Simulation summary

1. strontium hafnium tin oxide (Sr2HfSnO6) (P4/mmm): r2SCAN (remark: doubtful: it includes the strain energy of another functional's geometry) formation energy per atom -3.12 eV/atom
2. Si3GeSn2 (Imm2): PBEsol formation energy per atom 0.11 eV/atom
3. SrZrCu4Si4 (P4mm): PBEsol (remark: doubtful: it includes the strain energy of another functional's geometry) formation energy per atom -0.39 eV/atom
4. YScCl6 (R3): r2SCAN (remark: doubtful: it includes the strain energy of another functional's geometry) formation energy per atom -2.54 eV/atom
5. Na4PdCrO5 (Cmcm): PBE+U formation energy per atom -1.71 eV/atom
6. Ba2CuSe3 (P-6): PW91 formation energy per atom -1.13 eV/atom
7. cadmium magnesium zinc selenide (Cd2MgZnSe4) (P2221): MACE-MPA-0 (machine-learned potential) formation energy per atom -0.81 eV/atom
8. Hf2Rh (I4/mcm): revTPSS formation energy per atom -0.55 eV/atom [measured: Hf2Rh (Fd-3m): formation enthalpy -201 kJ/mol (give or take 0.016)]
9. titanium niobium silicide (TiNbSi4) (Amm2): r2SCAN (remark: doubtful: it includes the strain energy of another functional's geometry) formation energy per atom -0.47 eV/atom
10. ZrTiSiGe (Pmm2): PET-MAD-S 1.6 (machine-learned potential) formation energy per atom -0.56 eV/atom
11. Mg2CdWTe6 (Imm2): TPSS (remark: doubtful: it includes the strain energy of another functional's geometry) formation energy per atom -0.10 eV/atom
12. Sb3TeSe2 (P-3m1): LDA (remark: doubtful: it includes the strain energy of another functional's geometry) formation energy per atom -0.15 eV/atom
13. rubidium lithium tantalum oxide (RbLiTa2O6) (Fm-3m): PBE formation energy per atom -2.64 eV/atom
14. Cs2K3NaO2Te (P-4m2): MACE-MPA-0 (machine-learned potential) formation energy per atom -1.06 eV/atom
15. Pb3P2As4I4 (P3m1): PET-OMAD-S (machine-learned potential) formation energy per atom 0.18 eV/atom
16. titanium vanadium chromium carbide (Ti4VCrC4) (C2/m): LDA formation energy per atom -0.60 eV/atom